Simulation summary

r2SCAN meta-GGA gives Ti2InN (space group P6_3/mmc) an average volume per atom of 14 Å³ per atom.

r2SCAN meta-GGA predicts that monoclinic NiCo2Se4 has an average volume per atom of 17 Å³ per atom.

r2SCAN meta-GGA gives NaRhTe2 (space group P-3m1) an average volume per atom of 25 Å³ per atom.

r2SCAN meta-GGA predicts that Li4SrP3 (space group I4/mmm) has an average volume per atom of 18 Å³ per atom.

Experiment gives LaB3O6 (C2/c) a volume of 10.60 Å³/atom (diffraction). r2SCAN meta-GGA predicts that LaB3O6 (space group C2/c) has an average volume per atom of 11 Å³ per atom.

r2SCAN meta-GGA predicts that antiperovskite Fe3RhN (space group Pm-3m) has an average volume per atom of 11 Å³ per atom.

r2SCAN+rVV10 predicts that ScAlTe3 (space group Cmc21) has an average volume per atom of 31 Å³ per atom.

r2SCAN meta-GGA predicts that Co5Al6 (space group Immm) has an average volume per atom of 12 Å³ per atom.